DFT results

| compound | symmetry | system | functional | remark | result | experiment |
|---|---|---|---|---|---|---|
| MoRuCN | P6₃mc, No. 186 | - | DFT-PBEsol | - | formation enthalpy 0.11 eV atom⁻¹ | - |
| TaSi₃Ge₄ | P4̄3m, No. 215 | - | GFN1-xTB (tight binding) | - | K0 78 GPa | - |
| V₂Ti₃N₅ | R3̄m, No. 166 | under an applied pressure of 15 GPa | DFT (r2SCAN) | - | lattice parameter a 2.921 Å; cell length c 35.60 Å; crystallographic density Dx 5.974 g cm⁻³; mean NN distance 2.056 Å; shortest N–X distance (X in the first shell) 2.045 Å; maximum first-shell N–neighbour separation r_max 2.087 Å | - |
| RuIr3GeSi3 | R3 | - | DFT (LDA) | - | V/N 13.3 Å^3/atom | - |
| Ge₈STe₇ | Pmmm, No. 47 | - | DFT-PBEsol | - | V/N 24.9 Å^3/atom | - |
| In3GaTeSe3 | Cm | -1% uniaxial strain along [001] | PBE+D3(BJ) | - | lattice parameter a 16.92 Å; unit-cell parameter b 4.039 Å; cell length c 6.923 Å; crystallographic density Dx 5.522 g cm⁻³; mean NN distance 2.620 Å; shortest Ga–X distance (X in the first shell) 2.532 Å | - |
| Pd3NiGe2Si2 | Pm | - | MACE-MPA-0 (machine-learned potential) | - | V/N 14.9 Å^3/atom | - |
| Mg₂SSe | P4̄m2, No. 115 | - | hybrid DFT (HSE06) | - | theoretical Eg^dir 3.745 eV | - |
| Cu₄BN₂Cl | P4/mmm, No. 123 | - | DFT-PBEsol | without LO-TO splitting | highest Γ-point phonon frequency 1372 cm^-1 | - |
| NbZrH₄ | R3̄m, No. 166 | - | DFT (r2SCAN) | - | theoretical bandgap 0.00 eV | - |
| PbHfO2S | P4/mmm | at 10 GPa | DFT-PBEsol | - | lattice parameter a 4.026 Å; cell length c 4.940 Å; crystallographic density Dx 9.329 g cm⁻³; mean NN distance 2.271 Å; shortest O–X distance (X in the first shell) 2.013 Å; maximum first-shell O–neighbour separation r_max 2.013 Å | - |
| SnSi₂O₆ | C2, No. 5 | under an applied pressure of 4 GPa | AM05 | - | V/N 12.6 Å^3/atom | - |
| CoPdB | Fmmm, No. 69 | - | revPBE | - | density of electronic states g(E) within roughly 0.2 eV on either side of the Fermi level 0.881 states/eV per atom; spin polarisation of the electronic states near the Fermi level -49.51 %; largest on-site spin moment 1.120 Bohr magnetons | - |
| LaYO3 | P3m1 | - | DFT-PBE | - | formation enthalpy -3.44 eV atom⁻¹ | - |
| 4H-ZnS | P6₃mc, No. 186 | P63mc starting geometry | DFT-PBE | - | V/N 20.2 Å^3/atom | volume 19.81 Å³/atom (4-layer polytype, diffraction) |
| Zr₂SrBaO₆ | P4/mmm, No. 123 | - | SevenNet-0+D3(BJ) (machine-learned potential) | - | formation enthalpy -3.33 eV atom⁻¹ | - |